Q: What does mBJ give for Sr$_{3}$MoO$_{6}$ in C2/m?
A: The E$_{onset}$ (α = 10 μm⁻¹) is 3.761 eV, the optical reflectivity at a wavelength of 589 nm is 12.97 %, the refractive index n (λ = 589 nm) is 2.126, the k at 589 nm is 0.000, the refractive index n (λ = 193 nm) is 1.674 and the k at 193 nm is 0.003.

Task: estimate the r2SCAN+D3(BJ) result for LiH$_{3}$O$_{2}$ in C2/m (+0.75% biaxial strain in the (001) plane).
Answer: cell volume per atom 7.2 Å³/atom
Measurements on unstrained LiH3O2 (C2/m) find a volume of 7.59 Å³/atom (diffraction).